First-principles data

compound & symmetry & case & method & remark & result & measured \\
\hline
MgSb2F8 & - & neutral vacant F site (Va_F) (site 3 of 3) in a sheet, 33 atoms/cell & hybrid DFT (HSE06) & - & computed largest E_g near the Fermi energy 2.482 eV; computed HOMO-LUMO gap 1.985 eV; total spin magnetic moment of the cell 1 μB; maximum atom-resolved spin moment 0.119 μB & - \\
chalcopyrite AGS & I-42d, no. 122 & substitutional Cu on the Ag site (Cu_Ag), 1 of 8 replaced & hybrid DFT (HSE06) & - & computed largest E_g near the Fermi energy 2.196 eV; computed HOMO-LUMO gap 2.196 eV & undoped AgGaS2 (I-42d): band gap 2.7 eV \\
Zn2In3AlO8 & R-3m, no. 166 & neutral vacant Zn site (Va_Zn), 28 atoms/cell & DFT (r2SCAN) & doubtful & computed largest E_g near the Fermi energy 1.835 eV & - \\
Ga14Al2SiAs15 & C2 & - & r²SCAN+D3(BJ)-ATM & - & computed largest E_g near the Fermi energy 1.233 eV; computed HOMO-LUMO gap 0.000 eV & - \\
Zn2Si3O8 & C2/m, no. 12 & - & DFT (LDA) & - & computed largest E_g near the Fermi energy 3.034 eV; computed HOMO-LUMO gap 3.034 eV & - \\
double perovskite barium indium tantalate & - & substitutional Sr on the Ba site (Sr_Ba), 1 of 8 replaced & GW (G0W0 from r²SCAN) & - & computed largest E_g near the Fermi energy 6.096 eV; computed HOMO-LUMO gap 6.096 eV & - \\
Mg2Cd3Te5 & Cm & neutral Te vacancy (site 2 of 5), 30-atom cell & GW (G0W0 from PBEsol) & - & computed largest E_g near the Fermi energy 2.275 eV; computed HOMO-LUMO gap 2.275 eV & Cd0.6Mg0.4Te (alloy, F-43m): band gap 2.35 eV (film, 5 K) \\
strontium metasilicate & P-1, no. 2 & - & LDA+U & - & computed largest E_g near the Fermi energy 4.372 eV; computed HOMO-LUMO gap 4.372 eV & - \\
Ba2SrO3 & Immm, no. 71 & substitutional Br on the O site (Br_O) (site 2 of 2), 6.67% Br substitution & hybrid DFT (HSE06) & - & computed largest E_g near the Fermi energy 3.492 eV; computed HOMO-LUMO gap 0.000 eV & - \\
SrSnGeO5 & C2/c & In substituting for Ge, 1 in 4 & sX-LDA & - & computed largest E_g near the Fermi energy 1.828 eV; computed HOMO-LUMO gap 1.073 eV; total spin magnetic moment of the cell 1 μB; maximum atom-resolved spin moment 0.472 μB & - \\
Sr2BN2F & Pnma, no. 62 & substitutional Al on the B site (Al_B), 25% Al substitution & AM05 & - & computed largest E_g near the Fermi energy 1.628 eV; computed HOMO-LUMO gap 1.628 eV & - \\
Cs2BaI4 & C2/m, no. 12 & neutral vacant Ba site (Va_Ba), 28 atoms/cell & HSEsol & - & computed largest E_g near the Fermi energy 2.323 eV; computed HOMO-LUMO gap 1.829 eV & - \\
BaCuP2O7 & P-1, no. 2 & substitutional Sr on the Ba site (Sr_Ba), 1 of 4 replaced & hybrid DFT (HSE06) & doubtful & computed largest E_g near the Fermi energy 3.977 eV & - \\
In4AlP4As & Imm2, no. 44 & substitutional Zn on the In site (Zn_In) (site 3 of 4), 1 of 12 replaced & hybrid DFT (HSE06) & - & computed largest E_g near the Fermi energy 1.466 eV; computed HOMO-LUMO gap 0.000 eV & - \\
double perovskite Ba2ZnReO6 & - & - & DFT (r2SCAN) & - & computed largest E_g near the Fermi energy 2.095 eV; computed HOMO-LUMO gap 0.000 eV & - \\
LuVO4 & C2/c & - & hybrid DFT (HSE06) & - & computed largest E_g near the Fermi energy 4.331 eV; computed HOMO-LUMO gap 4.331 eV & LuVO4 (I41/amd): band gap 3.76 eV (optical absorption) \\